First-principles data

Experiment gives unstrained Se4 Ti1 Zr1 (P2/m) a volume of 23.13 Å³/atom (diffraction). Se4 Ti1 Zr1 in P2/m ((001)-plane biaxial strain: -1%) was studied in DFT (LDA), where its volume equals 21.5 Å³/atom.

Ba3 Sn1 Te4 in Pmm2 was studied in DFT-r2SCAN, where its mean electron effective mass equals 0.74 m_e.

Ni3Pt9Al4 in Amm2 was studied in DFT-PBEsol, where its formation energy equals -0.68 eV/atom.

Within DFT-r2SCAN, AuInS2 in P42/m (+1% biaxial strain in the (001) plane, other dimensions held) (remark: doubtful: it relaxed to a cell whose proportions differ from the given one's by over 8%) is found to have a calculated smallest direct gap of 3.290 eV.

When TaC (Fm-3m) is measured, the shear modulus is 216 GPa (room-temperature experiment of Brown et al. 1966), the Young's modulus is 487 GPa (nanoindentation), the C11 is 550 GPa (B1, single crystal, neutron data) and the C12 is 150 GPa (B1, single crystal, neutron data). Within WC, rock-salt TaC in Fm-3m is found to have a density of states within about 0.2 eV of the Fermi level of 0.313 states/eV per atom, a mean Fermi velocity of 9.496 10⁵ m/s, a shear modulus (Hill average) of 230.1 GPa, a Young's modulus (Hill average) of 564.6 GPa, an elastic constant C11 of 773.4 GPa and an elastic constant C12 of 130.0 GPa.

Within DFT-HSE06, SrPdNiAl5 in Imm2 is found to have a volume of 18.2 Å³/atom.

Within DFT-r2SCAN, Cr1 Mo1 Sb4 in Cm ((001)-plane biaxial strain: +1.2%) is found to have a volume of 22.2 Å³/atom.

Cd1 Pb3 S4 in Pmn2$_{1}$ was studied in DFT-PBEsol, where its volume equals 24.4 Å³/atom.